According to r2SCAN+rVV10, Y5SnS4 (I4/m) has an E_p,mid/E_p,max of the three principal plasma energies of 0.88, an α_sol (flat surface) of 49 %, a daylight transmittance at a film thickness of 10 nm of 55 %, a plasmonic figure of merit −ε′/ε″ at 633 nm of 0.00, a reflectance (633 nm) of 26 % and an absolute reflectance anisotropy between polarizations at 633 nm of 5 points.
At the r2SCAN, with independent particles level, post-perovskite CaIrO3 shows a film extinction coefficient at 365 nm of 0.78 and an index of refraction of the film at 365 nm of 2.67.
At the perturbation theory (r2SCAN) level, half-Heusler TiCoSb (F-43m) shows an ε_∞ (AMSET input) of 18.4.
According to r2SCAN meta-GGA, monoclinic BaZn3GeN4 (Cm) has a ΔH_f of -0.3 eV atom⁻¹.
At the r2SCAN meta-GGA level, the cubic ordered Mg0.25Cd0.75Se (110) surface (P-43m) shows a surface formation energy of 0.4 J/m^2.
According to r2SCAN, quasi-harmonic to first order, monoclinic Ca2Si5N8 (Cc) has an α_V/3 at 300 K (r2SCAN) of 2.6 10⁻⁶/K, a r²SCAN mean coefficient of linear thermal expansion (CLTE) between 300 and 1000 K of 4.1 10⁻⁶/K, an average Grüneisen parameter at 300 K (r2SCAN) of 0.65 and a r2SCAN thermal pressure coefficient at 300 K of 1.35 MPa/K.
At the r2SCAN meta-GGA level, tetragonal Cu2ZnSiSe4 (I-42m) shows a net spin moment of 0.0 Bohr magnetons per atom.
According to r2SCAN with the gap of HSE06, with independent particles, tetragonal BeSb2 (P41212) has a maximum refractive index over all polarization directions at a wavelength of 1550 nm of 3.49.
According to phonons at Γ and the response to a field (r2SCAN+rVV10), spinel CdIn2Se4 (temperature: 600, bands: hse06, carriers: holes, doping: 19) has an ε_s (AMSET input) of 14.2 and an effective PO phonon energy ħω_PO of 26 meV.
According to Meep, on r2SCAN with the gap of HSE06, Sr3In4Ga2As6 (P2/m) has a polarization extinction ratio (PER) of the wire grid at 365 nm of 45.9 dB and a 365 nm transmittance as a wire-grid polarizer of 59 %.
At the r2SCAN meta-GGA level, ThAl3C3 (P63/mmc) shows a net spin moment of 0.0 Bohr magnetons per atom.
According to DD-r2SCANH with spin-orbit coupling, monoclinic Hf4Zr6Ir9AuGe2Sb8 (Cm) has a theoretical band gap E_g of 1.8 eV.
According to r2SCAN meta-GGA, Ca3Ti4N7 (C2/m) has a net spin moment of 0.0 Bohr magnetons per atom.
At the RPBE against the same structure relaxed again level, orthorhombic LiAlO2 (Pnma) (compare: structure) shows a ΔE (RPBE) relative to the lower-lying structure in the trial report of 56 meV/atom.
At the ensemble Monte Carlo (on r2SCAN's valleys corrected by HSE06) level, PbGe3O8 (Cmmm) (bands: hse06, direction: fastest, kelvin: 300, field: 300, length: 50) shows an electron v_d,max of 2.95 10⁷ cm/s, a field required for 90% of maximum electron velocity of 210 kV/cm, a field strength at which the electron drift velocity v_d peaks of 300 kV/cm, an electron velocity roll-off from the peak field E_p to 2E_p of 31 %, an electron drift velocity v_d at E = 300 kV/cm of 2.95 10⁷ cm/s and an average energy per electron in an electric field of 300 kV/cm of 0.596 eV.
At the r2SCAN+U level, triclinic CuO (P-1) shows a V/N of 10 Å³ per atom. Experiment gives CuO (C2/c) a volume of 9.85 Å³/atom (diffraction).